DFT results

With r²SCAN+rVV10, we obtain for Y5CuTe4 (yttrium copper telluride) (space group I4/m, no. 87) a D(E_F) of 0.32 per eV per atom.
With r²SCAN+rVV10, we obtain for Zr2Te3 (zirconium telluride) (space group R-3, no. 148) an interband contribution to ε_2 at 0.5 eV of 25, an interband contribution to ε_2 at 0.75 eV of 23, an interband contribution to ε_2 at 1 eV of 20, an interband contribution to ε_2 at 1.25 eV of 16, an interband contribution to ε_2 at 1.5 eV of 12 and an interband contribution to ε_2 at 2 eV of 10.
With r²SCAN shifted to the HSE06 gap, we obtain for FrSc(SeO4)2 (space group P-3) a RI at 589 nm (polarization ⊥ c) of 1.67 and a real part of the refractive index for E ∥ c at 589 nm of 1.68.
Calculations on the Y-Sc-Ga compound Y2ScGa6 (space group P6/mmm, no. 191) with r2SCAN yield an interband contribution to ε_2 at 0.5 eV of 13, an interband contribution to ε_2 at 0.75 eV of 9.8, an interband contribution to ε_2 at 1 eV of 9.1, an interband contribution to ε_2 at 1.25 eV of 12, an interband contribution to ε_2 at 1.5 eV of 18 and an interband contribution to ε_2 at 2 eV of 17.
With r²SCAN with spin–orbit coupling, we obtain for C6H4N2O5 (space group P2_12_12_1, no. 19) an electronic band gap at the r2SCAN+SOC level of 2.31 eV.
Calculations on CrRuSb6 (space group C2/m) with r²SCAN+rVV10 yield a site-resolved magnetic moment (Cr) of 3.13 μ_B and a site-resolved magnetic moment (Ru) of 0.04 μ_B.
Calculations on the Sc-Mg-Zn compound ScMg4Zn5 (space group P4/mmm, no. 123) with r2SCAN yield an E_f of -0.15 eV atom⁻¹.
Calculations on RbAg5Se3 (rubidium silver selenide) (space group P4/nbm, no. 125) with r2SCAN yield a 11 component of the elastic stiffness tensor in Voigt notation of 49.1 GPa, a 12 component of the elastic stiffness tensor in Voigt notation of 36.8 GPa, a 13 component of the elastic stiffness tensor in Voigt notation of 30.6 GPa, a 33 component of the elastic stiffness tensor in Voigt notation of 54.3 GPa, a 44 component of the elastic stiffness tensor in Voigt notation of 11.2 GPa and a 66 component of the elastic stiffness tensor in Voigt notation of 21.1 GPa.
Calculations on the Nb-V-Mo compound Nb2VMo8 (space group P1, no. 1) with r2SCAN yield a 44 component of the elastic stiffness tensor in Voigt notation of 104 GPa, a 55 component of the elastic stiffness tensor in Voigt notation of 126 GPa, a 66 component of the elastic stiffness tensor in Voigt notation of 128 GPa, a 14 component of the elastic stiffness tensor in Voigt notation of 0.4 GPa, a 15 component of the elastic stiffness tensor in Voigt notation of -1.4 GPa and a 16 component of the elastic stiffness tensor in Voigt notation of 0.3 GPa.
With r²SCAN+rVV10, we obtain for La3AsS6 (space group Cmc2_1, no. 36) a bulk modulus of 47 GPa.
Calculations on SrAl3(BO3)4 (space group R32, no. 155) with r2SCAN yield an occupation n_3p per Al atom of 0.7, an occupied Al 3p band center relative to the valence band maximum of -4.62 eV, an occupation n_2p per B atom of 1.0, an occupied B 2p band center relative to the valence band maximum of -4.61 eV, an occupation n_2p per O atom of 5.0 and an occupied O 2p band center relative to the valence band maximum of -2.94 eV.
Calculations on Ca2HfRh5Si2 (calcium hafnium rhodium silicide) (space group P4/mbm, no. 127) with r2SCAN yield an electric field gradient (EFG) V_zz at calcium nuclei of 2.44 ×10²¹ V/m², a Ca quadrupolar asymmetry parameter η_Q of 0.62, a Ca quadrupolar coupling magnitude of 2.41 MHz, a max. NQR freq. (Ca) of 0.495 MHz, an electric field gradient (EFG) V_zz at hafnium nuclei of -1.29 ×10²¹ V/m² and a Hf quadrupolar asymmetry parameter η_Q of 0.00.
Calculations on Cs2RbHg2Br7 (cesium rubidium mercury bromide) (space group I4/mmm, no. 139) with r²SCAN+rVV10 yield a volume of 36.2 Å³ per atom.
Calculations on ScPaTe4 (scandium protactinium telluride) (space group C2/m, no. 12) with r²SCAN+rVV10 yield an E_above_hull of 27 meV per atom, a cohesive energy of 4.64 eV atom⁻¹, a crystallographic density D_x of 6.34 g/cm³ and a formation energy with SOC of -1.145 eV atom⁻¹.
Calculations on MnPaAsO6 (space group P-31c, no. 163) with r²SCAN+U yield a magnetic moment per atom of 0.00 μB/atom.
With r2SCAN, we obtain for TiGeO4 (space group I-4m2, no. 119) a 11 component of the elastic stiffness tensor in Voigt notation of 367 GPa, a 12 component of the elastic stiffness tensor in Voigt notation of 121 GPa, a 13 component of the elastic stiffness tensor in Voigt notation of 152 GPa, a 33 component of the elastic stiffness tensor in Voigt notation of 264 GPa, a 44 component of the elastic stiffness tensor in Voigt notation of 65.7 GPa and a 66 component of the elastic stiffness tensor in Voigt notation of 71.7 GPa.
Calculations on Na5InCl8 (sodium indium chloride) (space group Cmmm, no. 65) with r²SCAN+rVV10 shifted to the HSE06 gap yield a photon energy at which the direct absorption coefficient reaches 1 μm⁻¹ of 5.32 eV, a computed optical absorption onset relative to E_g of 0.14 eV, a photon energy at which the direct absorption coefficient reaches 10 μm⁻¹ of 5.70 eV, an absorption coefficient at 589 nm from direct transitions of 0.00 per μm and a photovoltaic efficiency limit of a 0.5 μm film from direct optical transitions of 0.0 %.
Experiment gives SnH6C2OSF2 (P-1) a volume of 11.90 Å³/atom (100 K, diffraction). With r²SCAN+rVV10, we obtain for SnH6C2OSF2 (space group P-1, no. 2) a volume of 11.4 Å³ per atom.
With r²SCAN+U, we obtain for CaMg6NiO8 (calcium magnesium nickel oxide) (space group P4/mmm, no. 123) an electron effective mass of 3.10 m0.
Calculations on Ho3CrB7 (holmium chromium boride) (space group Cmcm, no. 63) with r2SCAN yield a modulus of rigidity (G) of 158 GPa, a Young's modulus (Y) of 363 GPa, a Poisson ratio (ν) of 0.15, a crystallographic density D_x of 8.24 g/cm³, a bulk modulus (K) of 172 GPa and a Ranganathan–Ostoja-Starzewski anisotropy index of 0.06.
With r²SCAN+U+rVV10, we obtain for KTi2Br7 (potassium titanium bromide) (space group P2_1/m, no. 11) a magnetic moment per atom of 0.00 μB/atom.
With r2SCAN, we obtain for La2Ir2Pt2P3 (lanthanum iridium platinum phosphide) (space group I-4m2, no. 119) a mean Bader effective charge Q_B of La of 1.66 e, a mean Bader effective charge Q_B of Ir of -0.44 e, a mean Bader effective charge Q_B of Pt of -0.75 e and a mean Bader effective charge Q_B of P of -0.31 e.
With r2SCAN, we obtain for Ba4Au2In (space group Cmmm) a volume of 38.5 Å³ per atom.
With r²SCAN+rVV10, we obtain for AgVICl6 (space group P1, no. 1) a Bader volume averaged over Ag sites of 20.8 Å3, a Bader volume averaged over V sites of 9.1 Å3, a Bader volume averaged over I sites of 36.9 Å3 and a Bader volume averaged over Cl sites of 28.8 Å3.